Computed values

Crystal, Symmetry, Case, Theory, Remark, Result, experiment
TiSi3O8, Cmmm, -, PET-OMAD-S (machine-learned potential), -, B0 267 GPa, -
CaZnAsF, P4/nmm, -, r²SCAN+rVV10, -, conduction-band effective mass 0.24 mₑ, -
ZrHfS3Te, P3m1, -, r2SCAN, doubtful: it includes the strain energy of another functional's geometry, heat of formation -1.6 eV per atom, -
VIr2Rh, P4/mmm, "+2% biaxial strain parallel to (110), zero out-of-plane strain", HSE06, without LO-TO splitting, highest-frequency Γ mode without LO–TO splitting 217 cm-1, -
CaBr4, P-1, -, HSE06, -, calculated E_gap 3.0 eV, -
K3GeSe3, C2/m, "-3.6% biaxial strain parallel to (010), zero out-of-plane strain", r2SCAN, -, mean biaxial stress (tension positive) -2.334 GPa, -
MoCuNi2, Pmm2, -, r2SCAN, -, calculated E_gap 0.0 eV, -
3R-WS2, -, at a pressure of 6 GPa, rev-vdW-DF2, -, calculated lowest direct bandgap 1.986 eV, "WS2 (3R, R3m) at ambient pressure: smallest direct gap = 2.06 eV (77 K, A exciton transition energy, exciton binding not added)"
LiCu2Si, Fm-3m, -, PET-OMAD-S (machine-learned potential), -, modulus of rigidity (Hill average) 49.90 GPa; isotropic Young's modulus in the Voigt–Reuss–Hill (VRH) scheme 129.8 GPa; single-crystal elastic constant C11 132.4 GPa; single-crystal elastic constant C12 96.30 GPa; single-crystal elastic constant C44 95.74 GPa; Poisson's ratio (Voigt–Reuss–Hill average) 0.300, -
NiAs-type PtSn, -, -, r2SCAN, -, V/N 20 Å^3/atom, volume = 19.78 Å³/atom (diffraction)
HfTa2N, P4/nmm, at a pressure of 4 GPa, r2SCAN, -, density of states within about 0.2 eV of the Fermi energy 0.610 states/eV per atom, -
CsCu2RhCl6, R-3, at a pressure of 6 GPa, r2SCAN, -, lowest q = 0 optical phonon frequency ν_opt (minus sign if imaginary) 31.43 cm-1, -
BaSrZn2SiGe, P3m1, -, HSE06, -, heat of formation -0.5 eV per atom, -
Ge2SeTe, R3m, "+3% biaxial strain in the (0001) plane, other dimensions held", r²SCAN+rVV10, -, calculated E_gap 0.6 eV, -
Na2InGaS4, I-4, -, LDA, -, lowest q = 0 optical phonon frequency ν_opt (minus sign if imaginary) 81.67 cm-1; ⟨ε∞⟩ 4.824; directionally averaged long-wavelength refractive index 2.196; ne − no 0.007, -
RbAuH2I4, I222, -, optB88-vdW, without LO-TO splitting, highest-frequency Γ mode without LO–TO splitting 626 cm-1, -
MoPt, P4/nmm, -, PBEsol, -, product of resistivity and electron mean free path in the ab plane 6.606 10⁻¹⁶ Ω m²; c-axis resistivity scaling figure of merit (ρ0λ) 15.74 10⁻¹⁶ Ω m², -
Li5AuO4, C2/m, -, r2SCAN, -, V/N 10 Å^3/atom, -
ordered PtS0.75Se1.25, P3m1, +2% isotropic strain within the (0001) plane, LDA, -, density of states within about 0.4 eV of the Fermi energy 0.265 states/eV per atom, -
PtB, P63/mmc, -, PBEsol, -, V/N 11 Å^3/atom, volume = 9.91 Å³/atom (diffraction)
ordered MgS0.5Se0.5, P-4m2, "ε_[001] = -2.4%, uniaxial", DD-PBE0, -, calculated lowest direct bandgap 4.400 eV, -
Y2O2Se, P-3m1, -, LDA, -, calculated lowest direct bandgap 2.348 eV, -
Zn3SSe2, I-4m2, +2.4% isotropic strain within the (001) plane, evGW0@r²SCAN, -, calculated E_gap 2.8 eV, -
TaP, I41md, -1.6% uniaxial strain along [110], SG4, -, lowest q = 0 optical phonon frequency ν_opt (minus sign if imaginary) 145.5 cm-1, -
arsenopyrite (FeAsS), -, at a pressure of 4.5 GPa, PBEsol, -, V/N 14 Å^3/atom, FeAsS (P21/c) at ambient pressure: volume = 14.62 Å³/atom (diffraction)
BaSrSe2O6, R-3, "under uniaxial strain of +1.5% in the [1-100] direction, other dimensions fixed", r²SCANh, -, calculated E_gap 5.5 eV, -
Co2Sn3Pb, Fmm2, -, r2SCAN, -, ρ 10.10 g/cm3; avg. NN distance rNN 2.723 Å; length of lattice vector a 5.495 Å; b-axis lattice constant 9.088 Å; lattice constant c 8.973 Å; mean Sn–neighbor distance (15 nearest neighbors) 3.175 Å, -
Cu3Au-type VIr3, -, -, PBEsol, -, density of states within about 0.2 eV of the Fermi energy 0.563 states/eV per atom; average Fermi velocity 4.709 10⁵ m/s; Drude plasma energy ħω_p averaged over directions 5.555 eV; direction-averaged ρλ 10.37 10⁻¹⁶ Ω m²; energy relative to the P63/mmc phase 24.58 meV/atom, -
ordered Cd0.25Mg0.75O, Cmmm, -, PET-OMAD-S (machine-learned potential), -, V/N 10 Å^3/atom, -
NiPt2Ag3Bi6, R-3, -, r2SCAN, -, density of states within about 0.4 eV of the Fermi energy 0.358 states/eV per atom; maximum phonon frequency at Γ (simulation cell) 155.0 cm-1; excess enthalpy over a mechanical mixture of P-3m1 PtAgBi2 and P-3m1 NiAgBi2 1.059 meV/atom, -
In3Zn2Sn, P4/mmm, with the lattice vectors of Mg3Zn2Sn, r²SCAN+SOC, -, density of states within about 0.2 eV of the Fermi energy 0.384 states/eV per atom, -
Fr2NbOF5, I4mm, -3% uniaxial strain along [100], PBEsol, -, V/N 22 Å^3/atom, -